Simulation summary

1. RbAgAu2Se2 in C2/m: HSE06 average volume per atom 32.5 A^3/atom
2. Mg2LaAu4Zn in R-3m, rhombohedral: r²SCAN average volume per atom 20.1 A^3/atom
3. Zr8GaCo3 in P422, tetragonal: TM average volume per atom 18.5 A^3/atom
4. In2Al2P3Sb in Cm, monoclinic: PET-MAD-S 1.6 (machine-learned potential) average volume per atom 24.9 A^3/atom
5. Bi2Se2Te in R3m, rhombohedral: rVV10 average volume per atom 31.9 A^3/atom [observed: Bi2Se2Te (R-3m): volume = 29.43 Å³/atom (diffraction)]
6. RhNi4Al5 in P4/mmm, tetragonal: PET-OMAD-S (machine-learned potential) average volume per atom 12.0 A^3/atom
7. Co3Ni2O8 in C2/m, monoclinic: r²SCAN average volume per atom 9.2 A^3/atom
8. Sc6SnGeS4 in C2/m, monoclinic: r²SCAN average volume per atom 19.5 A^3/atom
9. SrCoN2 in Cmce: optPBE-vdW average volume per atom 14.2 A^3/atom
10. BaNi3Ga2 in P-1, triclinic: r²SCAN average volume per atom 18.6 A^3/atom
11. RhPd6Pt2 in Immm, orthorhombic: r2SCAN+SOC average volume per atom 14.8 A^3/atom
12. LaCu2F6 in C2/m, monoclinic: r2SCAN+D4 average volume per atom 14.6 A^3/atom
13. K3Rb5Pd4S4Se4 in P1: MACE-MPA-0+D3(BJ) (machine-learned potential) average volume per atom 26.4 A^3/atom
14. Ag2SbS3 in Imm2, orthorhombic: PET-MAD-S 1.6 (machine-learned potential) average volume per atom 24.0 A^3/atom
15. Mg5CdLa8Ge2 in I4/mmm, tetragonal: SG4 average volume per atom 28.5 A^3/atom
16. La8AsP3Se4 in C2, monoclinic: PBEsol average volume per atom 27.2 A^3/atom